HSE06 run on monoclinic Na2O2STi (space group C2/c, monoclinic) finished: electronic dielectric constant = 3.41, frequency of the lowest-lying optic mode at the zone centre = 65 cm^-1, highest zone-centre vibrational frequency including the LO shift = 750 cm^-1
r²SCAN+rVV10 run on triclinic AlCl2N3 (space group P-1, triclinic) finished: magnetic moment per atom = 0.00 Bohr magnetons per atom
r2SCAN run on tetragonal Ag2S4SiSr (space group I-42m, tetragonal) finished: calculated band gap = 1.16 eV [observed: band gap 2.08 eV (tetragonal Ag2BaGeS4 type, powder, diffuse reflectance)]
r²SCAN+D4 run on orthorhombic BrIN2Ti2 (space group Cmcm, orthorhombic) finished: D_calc = 4.53 g/cc, energy above the convex hull of competing phases = 10 meV atom⁻¹
r2SCAN run on triclinic Na4GeO4 (sodium orthogermanate) (space group P-1, triclinic) finished: cell volume per atom = 13.4 A^3/atom
HSE06 run on MgGePCl3 (space group Pm) finished: calculated band gap = 3.20 eV
r2SCAN run on ZnGa (space group Pnma) finished: D_calc = 6.75 g/cc, cohesive energy per atom = 2.03 eV per atom, total density of states (TDOS) at EF = 0.294 per eV per atom
r2SCAN run on orthorhombic AlN2P (space group Pmn21, orthorhombic) finished: ΔHf = -0.79 eV per atom
r2SCAN run on cubic Be22Hf6Li (space group Fm-3m, cubic) finished: magnetic moment per atom = 0.00 Bohr magnetons per atom
r2SCAN run on triclinic F15Hg8O4Sb3 (space group P-1, triclinic) finished: cell volume per atom = 18.2 A^3/atom
PBEsol run on Bi2Pt2O7 (space group Fd-3m) finished: static relative permittivity = 27.2
r2SCAN run on orthorhombic B4Fe2Mn (space group Immm, orthorhombic) finished: largest atomic magnetic moment = 2.41 μ_B, μ_0M_s = 0.00 T, absolute spin polarisation at the Fermi level = 0.0 %, lowest energy among non-FM spin configurations, referenced to FM = -34 meV per magnetic atom
HSE06 run on rhombohedral Ba7HfO21Sn6 (space group R-3m, rhombohedral) finished: calculated band gap = 3.06 eV
PBEsol run on hexagonal CaSnZn (space group P63mc, hexagonal) finished: room-temperature resistivity = 26.7 μΩ cm
r²SCAN+rVV10 with independent particles and HSE06's gap, at long wavelengths run on tetragonal HgK2SnTe4 (space group I-42m, tetragonal) finished: zero-frequency birefringence at the independent-particle level = 0.414, independent-particle refractive index in the long-wavelength limit = 2.88
r2SCAN run on trigonal As2MgO6 (space group P-31m, trigonal) finished: electronic dielectric constant = 3.45, lowest optical phonon frequency = 196 cm^-1, highest zone-centre vibrational frequency including the LO shift = 793 cm^-1, dielectric factor 1/ε∞ − 1/ε0 in the Fröhlich coupling = 0.189
r²SCAN+rVV10 run on hexagonal Pb7O(BO3)(CO3)3(OH)3 (space group P63mc, hexagonal) finished: D_calc = 7.17 g/cc, energy above the convex hull of competing phases = -2 meV atom⁻¹, cohesive energy per atom = 4.97 eV per atom
a calculation of effective masses (r²SCAN on HSE06's structure, without spin-orbit coupling) run on Zn3SiAs2Se2 (space group P-4m2) finished: lowest hole effective mass in any crystal direction = 0.46 m_e, mh* along the heaviest direction = 0.91 m_e, energy separation to the next band at the valence band maximum = 0.00 eV, minimum CB to CB+1 separation ΔE_min around the CBM = 0.09 eV, minimum VB1–VB2 splitting over states near the VBM = 0.00 eV, mean m* of the heavier charge carrier (r²SCAN) = 0.55 m_e
r2SCAN run on hexagonal AuGeY (space group P63mc, hexagonal) finished: magnetic moment per atom = 0.00 Bohr magnetons per atom
r2SCAN run on Nb4MoTe4 (space group I4/m) finished: D_calc = 7.56 g/cc, energy above the convex hull of competing phases = 11 meV atom⁻¹, cohesive energy per atom = 4.95 eV per atom
PBEsol run on hexagonal CdSr2Zn3 (space group P-6m2, hexagonal) finished: ΔHf = -0.21 eV per atom
r2SCAN run on tetragonal HgO2Rb2 (space group I4/mmm, tetragonal) finished: orientation-averaged dn/dp = 16.49 10⁻³ per GPa, highest photoelastic stress coefficient = 10.43 per TPa, max. AOFM for longitudinal acoustic waves = 11.1 10⁻¹⁵ s³/kg
r2SCAN run on λ-tantala finished: static relative permittivity = 56.4 [observed: Ta2O5 (phase not stated): static permittivity 25 (298 K, approximate)]
LDA run on triclinic AgBrCl (space group P-1, triclinic) finished: cell volume per atom = 23.7 A^3/atom